Simulation summary

According to r²SCAN, for the best-conducting or the mean polarisation, ScPtZn (space group Pnma) has an energy of the lowest plasmon for the best-conducting or the mean polarisation of 12.63 eV.

At the r²SCAN level, Si5H4 (space group Imm2) shows a magnetic moment of 0.00 μB/atom.

According to GGA-PBEsol, beta-MoGe$_2$ (space group I4/mmm) has a volume of 14.8 Å³/atom. Measurements on MoGe2 (Pnma) find a volume of 15.65 Å³/atom (diffraction).

According to GGA-PBEsol, Ni$_3$CdInS$_2$ (space group R-3m) has a phonon-limited resistivity at 300 K along the best direction of 19.25 μΩ cm, a ratio of the highest to the lowest resistivity by direction of 1.57, a phonon-limited resistivity at 77 K by Ziman's formula of 3.41 μΩ cm, a rise of the phonon-limited resistivity with temperature at 300 K of 0.37 % per K, a Drude lifetime of the electrons at 300 K of 18.9 fs and a plasma energy in PBEsol of 3.44 eV.